MACE-MPA-0 (machine-learned potential) run on FeY6As2 (space group P-62m) finished: B_0 = 72 GPa
N12 run on TaW2Ge (space group Ama2) finished: electronic density of states near the Fermi level (within about 0.2 eV) = 0.417 states/eV per atom
r²SCAN run on CuSrSe2 (space group Cmcm) finished: atomic volume = 26.3 Å³ per atom
PBEsol run on Al7NP6 (space group I-4m2) finished: formation energy = -0.60 eV per atom
AK13 run on antiferrodistortive STO finished: calculated lowest direct bandgap = 2.362 eV [lab value: band gap = 3.26 eV (perovskite, single crystal, 3 K, optical absorption)]
PBEsol run on SrTa7O9 (space group P4/mmm) finished: elastic stiffness c33 = 406.6 GPa, elastic stiffness c44 = 100.0 GPa, ν (Hill average) = 0.254, polycrystalline P-wave velocity = 5.983 km s⁻¹, isotropic aggregate V_S = 3.435 km s⁻¹, Θ_D (elastic) = 489.8 K
rev-vdW-DF2 run on AsOFCl2 (space group P21/c), at 2 GPa finished: atomic volume = 19.9 Å³ per atom
r²SCAN run on CoIrVGe (space group P4mm) finished: electronic density of states near the Fermi level (within about 0.2 eV) = 1.126 states/eV per atom, average band velocity magnitude at E_F = 2.221 10⁵ m/s
r²SCAN+D3(BJ) run on strontium subnitride (space group R-3m) finished: D_calc = 3.597 g/cm^3, average nearest-neighbour interatomic distance = 2.590 Å, lattice constant a = 3.815 Å, c lattice constant = 20.80 Å, Sr-site bond length averaged over the 3 nearest neighbours = 2.590 Å [lab value: density = 3.547 g/cm³ (X-ray), a = 3.85 Å]
r²SCAN+D4 run on antimonyl chloride (space group P4/nmm) finished: strong-absorption onset (α = 10 μm⁻¹) = 3.807 eV, reflectance at 589 nm = 20.27 %, index of refraction at 589 nm = 2.638, imaginary refractive index (589 nm) = 0.000, index of refraction at 193 nm = 1.887, imaginary refractive index (193 nm) = 2.115
PET-OMAD-S (machine-learned potential) run on ordered Ge0.8Sn0.2Se0.4Te0.6 (space group R3m) (remark: without LO-TO splitting) finished: maximum zone-center phonon frequency (no LO-TO splitting) = 175 cm⁻¹
SevenNet-0 (machine-learned potential) run on Hf2CrIr (space group P4/mmm) finished: lowest optical-branch frequency at the BZ center (negative for an imaginary mode) = 80.61 cm⁻¹
HSE06 run on EuNi4Sb2 (space group P42/mnm) finished: calculated bandgap = 0.00 eV
r²SCAN run on W4GeC2As (space group P-6m2) finished: atomic volume = 13.4 Å³ per atom
r²SCAN run on SnCd2PbS4 (space group Pmmm) finished: electronic density of states near the Fermi level (within about 0.2 eV) = 0.139 states/eV per atom
r²SCAN run on SrTaO3 (space group I4/mcm), +0.5% uniaxial strain along [110] finished: calculated bandgap = 0.00 eV